Task: estimate the SevenNet-l3i5 (machine-learned potential) result for NaCrSe2 [R-3m].
Answer: volume 21.1 Å³ per atom
Measurements on it find a volume of 20.50 Å³/atom (300 K, diffraction).